Calculated properties

formula & space group & case & measured & functional & remark & calculated smallest direct gap [eV] \\
\hline
Na2CdSiSe4 & I-42m & (100) surface, 11.2 Å film & - & HSE06 & - & 3.007 \\
monoclinic Mo$_2$Se$_3$Te & P2/m & - & Mo2Se3Te (alloy, P63/mmc): optical gap = 1.42 eV (1 layer, photoluminescence peak) & HSE06+D3 & - & 1.534 \\
Hg3STe2 & Cmc21 & (100) surface, 13.4 Å film & - & HSE03 & - & 0.996 \\
Hf2N2Se & Immm & (100) surface, 12.4 Å film & - & HISS & - & 1.559 \\
GaAlSe3 & Cmc21 & sheet, 3 layers & - & LDA & - & 1.955 \\
half-Heusler ZrPdGe & F-43m & - & - & HSE06 & - & 1.708 \\
CsCl-type CsH (110) & - & 7.9 Å thin film & CsH (Fm-3m): band gap = 4.4 eV (at zero pressure) & HSE06 & - & 3.419 \\
orthorhombic Sr$_2$Pb (001) & Pnma & 5.0 Å thin film & - & HSE06 & doubtful: the run may have ended in a false, metastable or unconverged electronic or spin state & 0.268 \\